DFT results

Task: estimate the RPBE result for tetragonal Ga$_2$Co$_3$Ni$_2$Fe$_3$ in P4mm, #99.
Answer: density of states within about 0.2 eV of the Fermi level 0.720 states/eV per atom, spin polarisation near the Fermi level -44.55 % and largest spin moment on one atom 2.923 μB

Task: estimate the DFT (r2SCAN) result for cubic perovskite AlYO$_3$.
Answer: calculated band gap 3.4 eV

Task: estimate the DFT (LDA) result for trigonal ordered LiCl$_{0.5}$I$_{0.5}$ in P3m1, #156.
Answer: calculated band gap 3.7 eV

Q: What does DFT-PBEsol give for tetragonal ordered Ga$_{0.75}$Al$_{0.25}$As in P$\bar{4}$m2, #115 (+2% biaxial strain in the (001) plane)?
A: The lattice constant a is 4.106 Å, the lattice constant c is 11.14 Å, the density is 4.738 g/cm³, the mean distance to the nearest neighbour is 2.479 Å, the shortest distance from Ga to its first shell of neighbours is 2.481 Å and the longest distance from Ga to its first shell of neighbours is 2.485 Å.

Q: What does SevenNet-l3i5+D3(BJ) (machine-learned potential) give for a 2D sheet of ZrSSe (+1% biaxial strain in its plane)?
A: The energy relative to the unstrained cell is 1.950 meV/atom and the mean in-plane stress, positive in tension is 0.773 N/m.

Task: estimate the r2SCANh result for orthorhombic ordered AlP$_{0.25}$As$_{0.75}$ in Pmm2, #25 (-0.8% biaxial strain in the (001) plane).
Answer: calculated smallest direct gap 2.261 eV

Q: What does DFT-PBEsol give for AlV$_2$C MAX phase?
A: The density is 5.006 g/cm³, the mean distance to the nearest neighbour is 2.177 Å, the lattice constant a is 2.879 Å, the lattice constant c is 13.02 Å and the mean distance from the V site to its 3 nearest neighbours is 1.997 Å.
Experimentally, it has a density of 4.87 g/cm³ (MAX phase, single crystal, theoretical density from lattice constants) and a = 2.914, c = 13.141 Å (polycrystal, powder X-ray diffraction).

Q: What does DFT-PBE give for monoclinic Nb$_2$SnNiO$_8$ in C2/m, #12 (+1% biaxial strain in the (001) plane)?
A: The lattice constant a is 8.990 Å, the lattice constant b is 5.981 Å, the lattice constant c is 6.353 Å, the density is 4.778 g/cm³, the mean distance to the nearest neighbour is 1.885 Å and the shortest distance from O to its first shell of neighbours is 1.776 Å.

Q: What does DFT-PBEsol give for rock-salt MgTe?
A: The volume is 26 Å³/atom.
As measured, MgTe (P63mc) has a volume of 33.00 Å³/atom (diffraction).

Q: What does DFT-PBE give for zinc-blende AlN?
A: The mean electronic relative permittivity is 4.634.
Experiment gives AlN (F-43m) an electronic permittivity of 4.2 (zinc blende).

Task: estimate the DFT-PBEsol result for rhombohedral Li$_4$AsCl in R$\bar{3}$m, #166.
Answer: shear modulus (Hill average) 15.73 GPa, Young's modulus (Hill average) 37.88 GPa, elastic constant C11 60.26 GPa, elastic constant C12 13.97 GPa and elastic constant C13 7.00 GPa

Q: What does DFT (r2SCAN) give for Sc2AsPO8 in I-4m2 (-0.75% biaxial strain in the (001) plane)?
A: The volume is 11 Å³/atom.

Task: estimate the DFT-PBEsol result for rhombohedral ordered PbS$_{0.25}$Se$_{0.75}$ in R$\bar{3}$m, #166 (+1% uniaxial strain along [11-20]).
Answer: energy relative to the unstrained cell 0.487 meV/atom and uniaxial stress, positive in tension 0.581 GPa

Task: estimate the DFT (r2SCAN) result for HfGe3O8 in I4/mmm (on the lattice of HfZr3O8).
Answer: mean distance to the nearest neighbour 2.191 Å and mean distance from the Ge site to its 8 nearest neighbours 2.188 Å

Task: estimate the DFT (LDA) result for monoclinic Bi$_2$Rh in P2$_1$/c, #14 (+3% biaxial strain in the (001) plane).
Answer: density of states within about 0.4 eV of the Fermi level 0.422 states/eV per atom

Q: What does rev-vdW-DF2 give for trigonal ordered AlSe$_{0.75}$S$_{0.25}$ in P3m1, #156?
A: The volume is 24 Å³/atom.